DFT results

Crystal & Symmetry & Case & experimental value & Method & Remark & Result \\
\hline
Ca6NbO8 & Fm-3m & (100) surface, ending in Ca2NbO4 over O, from the bulk band edges & - & HSE & - & conduction band minimum below the vacuum level 1.7 eV \\
RbTi$_2$Br$_9$ & No. 13 & Ta-for-Ti substitution (TaTi), in equilibrium with the phases into which the crystal would decompose & - & r²SCAN+rVV10 with HSE06 band edges & - & formation energy with the Fermi level at midgap -0.16 eV \\
Li$_7$NbO$_6$ & No. 146 & (11-26) facet, outermost layer O, subsurface LiO and, on the other side, outermost layer 2 O, subsurface Li$_4$NbO & - & r²SCAN & - & average surface formation energy 0.91 J m-2; filled surface-state position with respect to the VB maximum 0.26 eV; mean surface stress (f$_{xx}$ + f$_{yy}$)/2 (tension positive) 0.4 N/m \\
2H-AlN & - & Be-vacancy pair (BeAl–VAl) & - & HSE & Be_Al–v_Al(-4) may not be converged; Be_Al–v_Al can rearrange into a lower defect; shallow levels aren't counted & lowest stable net charge -4 e \\
Cd$_3$BeSe$_4$ & No. 215 & Li-for-Cd substitution (LiCd), in the growth that favours it most & - & r²SCAN+rVV10 with HSE06 band edges & further charges may be stable & defect formation energy ΔH$_D$,q (q = 0, E$_F$ = E$_V$) 0.88 eV; defect formation energy ΔH$_D$,q (q = -1, E$_F$ = E$_V$) 1.20 eV \\
2H-WTe$_2$ & - & F-for-Te substitution (FTe), in the growth that favours it most & - & r²SCAN+rVV10 with HSE06 band edges & - & formation energy with the Fermi level at midgap 2.36 eV \\
Cu3AsSeS3 & Cm & (001) surface, ending in half a plane of Cu over SeS & - & r²SCAN & - & vacuum work function 4.7 eV \\
α-GeTe & R3m & neutral Ge vacancy, Ge-rich & - & r²SCAN+rVV10 & - & defect formation energy (no ionic relaxation) 0.40 eV; change in net magnetisation 0.0 μ_B \\
epsilon-GaSe & - & Sb-for-Se substitution (SbSe), site 2i at 2/3 1/3 0.15 & - & HSE & - & acceptor ionization energy (0/1-) 0.27 eV; E$_c$ − ε(0/1-) 1.58 eV \\
Sr3WO6 & C2/m & (110) surface, ending in half a plane of Sr over O, from the bulk band edges & - & r²SCAN & - & conduction band minimum below the vacuum level 0.3 eV \\
NbRuB & No. 51 & (100) facet, outermost layer a half layer of Ru, subsurface NbRuB & - & r²SCAN & - & vacuum work function 4.2 eV \\
BiSe2 & C2/m & (001) surface, ending in Se over Bi, from the bulk band edges & - & r²SCAN+rVV10 & - & conduction band minimum below the vacuum level 4.0 eV \\
BaGaF$_5$ & No. 19 & S-for-F substitution (SF), site 4a at 0.02 0.86 0.0 & - & HSE & further charges may be stable & ε(3+/1+) − E$_v$ 2.77 eV; E$_c$ − ε(3+/1+) 5.77 eV; ε(1+/0) − E$_v$ 3.74 eV; donor ionization energy (1+/0) 4.80 eV; acceptor ionization energy (0/1-) 4.23 eV; E$_c$ − ε(0/1-) 4.30 eV \\
U$_2$O$_2$Te & No. 139 & (101) facet, outermost layer a half layer of Te, subsurface O & - & r²SCAN & - & shift of the outer Te atoms toward the vacuum, relative to the slab midplane -0.22 Å \\
Mg$_2$GeSe$_4$ & No. 62 & interstitial Ge ($\mathrm{Ge_{i}}$) & - & r²SCAN with HSE06 band edges & further charges may be stable & zero-phonon line for hole capture in charge state 0 1.55 eV; relaxation energy for hole capture in charge state 0 0.91 eV; emission peak energy for radiative hole capture in charge state 0 0.63 eV; spectral width of the emission at T = 300 K (h⁺ capture, initial q = 0) 0.52 eV \\
tetragonal trirutile CrTa$_2$O$_6$ & - & - & - & r²SCAN & - & energy above the hull (EAH) 16 meV atom⁻¹; cohesive energy per atom 6.90 eV per atom; crystallographic density D$_x$ 8.44 g/cm3; SOC-corrected formation energy -2.843 eV per atom \\
X1 phase Y$_2$SiO$_5$ & - & Fe-for-Y substitution (FeY), site 4e at 0.03 0.13 0.23 & - & r²SCAN with HSE06 band edges & - & spectral width of the emission at T = 300 K (h⁺ capture, initial q = -1) 0.66 eV \\
alpha-Bi$_2$Ti$_4$O$_{11}$ & - & - & volume = 12.20 Å³/atom (diffraction) & r²SCAN & - & atomic volume 12 Å³/atom \\
CsPrS2 & R-3m & Cs vacancy, in the growth that favours it most & - & r²SCAN+rVV10 with HSE06 band edges & further charges may be stable & formation energy with the Fermi level at midgap 0.57 eV \\
Y2O3 & - & Li migration by the interstitial mechanism, bixbyite, charge +1 & - & CCSD(T) embedded in RPA+ & this method missed its lab check & migration energy barrier for 3D percolation 0.81 eV \\
Ca2NbN3 & C2/c & (11-1) surface, ending in half a plane of Ca2N2 over CaNb, from the bulk band edges & - & r²SCAN & - & E$_{vac}$ − E$_{VBM}$ 3.1 eV \\
CaCuP$_2$O$_7$ & No. 14 & neutral Ca vacancy defect (VCa), Ca-rich & - & r²SCAN & - & defect formation energy (no ionic relaxation) 11.67 eV; change in net magnetisation 0.1 μ_B \\
sodalite-type Mg$_4$P$_6$N$_{12}$S & - & N vacancy defect (VN) & - & r²SCAN with HSE06 band edges & - & luminescence band width at 300 K for capture of an electron by the defect with charge +1 0.84 eV \\
ZnBeTe$_2$ & No. 31 & Al-for-Be substitution (AlBe), in the growth that favours it most & - & r²SCAN+rVV10 with HSE06 band edges & - & defect formation energy ΔH$_D$,q (q = +1, E$_F$ = E$_V$) -0.59 eV; defect formation energy ΔH$_D$,q (q = -1, E$_F$ = E$_V$) 3.29 eV \\
NbRhGe & No. 62 & (100) facet, outermost layer Nb, subsurface Rh & - & r²SCAN & - & average surface stress (f$_{xx}$ + f$_{yy}$)/2 (positive in tension) -3.2 N/m \\
Co2FeO4 & Imma & (110) surface, ending in half a plane of Co over CoFeO4 & - & r²SCAN+U & - & calculated forbidden gap width at the crystal surface 1.26 eV \\
β-AgBiSe$_2$ & - & interstitial Ag ($\mathrm{Ag_{i}}$), in the growth that favours it most & - & r²SCAN with HSE06 band edges & - & formation energy with the Fermi level at midgap 0.81 eV \\
Chevrel-phase Mo$_3$S$_4$ & - & neutral S vacancy defect (VS), site 6c at 0 0 0.22, S-rich & - & r²SCAN & - & formation enthalpy 2.7 eV \\
BaPtGa$_3$ & No. 107 & (101) facet, outermost layer a half layer of Ba, subsurface Ga and Ga & - & r²SCAN & - & vacuum work function 2.4 eV \\
CaGeO3 perovskite & Pnma & F on O's site, site 4c at 0.49 0.25 0.57 & - & r²SCAN with HSE06 band edges & - & ε(1+/0) − E$_v$ 3.86 eV; donor ionization energy (1+/0) 0.02 eV \\
CaAl$_4$O$_7$ & No. 15 & La-for-Ca substitution (LaCa) & - & r²SCAN with HSE06 band edges & further charges may be stable & number of singly occupied orbitals in the +1 charge state 0.00; number of singly occupied orbitals in the 0 charge state 1 \\
β-Ga2O3 & C2/m & C on O's site next to Ti on Ga's site & - & HSE & C_O–Ti_Ga(+6) has rearranged away from the named sites; C_O–Ti_Ga(+6) may not be converged; the host may rearrange around C_O–Ti_Ga(+6) & net spin magnetic moment m$_s$ at defect charge +6 1 μ_B \\